MgAgAs-type TiPtGe | PBE+SOC | computed smallest direct gap: 1.605 eV
kesterite-type CZTS | PBE | computed smallest direct gap: 0.171 eV
Hf2ZrSiO8 [I-4m2], +0.75% biaxial strain in the (001) plane | HSE06 | computed smallest direct gap: 6.027 eV
Ga$_{2}$Al$_{2}$PAs$_{3}$ [P$\bar{4}$m2], +1% isotropic strain within the (001) plane | HSE06@PBE | computed smallest direct gap: 1.843 eV
wurtzite gallium phosphide, +1.6% [11$\bar{2}$0] uniaxial strain | r2SCAN+D4 | computed smallest direct gap: 1.577 eV; vs lab value: GaP (P63mc): band gap = 2.19 eV (nanostructure, film, 10 K, photoluminescence excitation)
cadmium zinc scandium oxide (CdZnSc$_{4}$O$_{8}$) [F$\bar{4}$3m] | PBEsol | computed smallest direct gap: 2.983 eV
ScCu2AlO4 [P-3m1] | GW (G₀W₀@PBE) | computed smallest direct gap: 3.340 eV
silver tantalum niobium oxide (Ag$_{2}$TaNbO$_{6}$) [R3] | HSE06@PBE | computed smallest direct gap: 4.033 eV
lithium carbide (LiC) [Immm], +1% isotropic strain within the (010) plane | GW (G₀W₀@PBE) | computed smallest direct gap: 5.586 eV
AlBSb$_{2}$, 2D sheet | PBEsol | computed smallest direct gap: 0.989 eV
HfSiC$_{2}$ [R3m], +3.38% shear deformation between [11$\bar{2}$0] and [1$\bar{1}$00] | GLLB-SC | computed smallest direct gap: 2.373 eV
gallium aluminum oxide (GaAlO$_{3}$) [R32], +2% isotropic strain within the (0001) plane | HSE06@PBE | computed smallest direct gap: 5.394 eV; vs lab value: GaAlO3 (alloy, R-3c): band gap = 6.45 eV (film, XPS energy-loss onset)
Ba2BiTaO6 [C2/m] | r²SCAN | computed smallest direct gap: 2.822 eV; vs lab value: Ba2BiTaO6 (R-3): band gap = 3.2 eV (film, 40 nm, optical absorption)
silica [Ima2], +2% [100] uniaxial strain | HSE06@PBE | computed smallest direct gap: 7.718 eV; vs lab value: unstrained SiO2 (P42/mnm): optical gap = 8.75 eV (single crystal, 290 K, optical absorption threshold)
InGaN2 [Pmn21] | PBEsol | computed smallest direct gap: 0.290 eV; vs lab value: In0.5Ga0.5N (alloy, wurtzite, P63mc): band gap = 1.75 eV (film, 295 K, optical absorption)
PbSi$_{4}$C$_{5}$ [R3m] | GFN1-xTB (tight binding) | computed smallest direct gap: 2.662 eV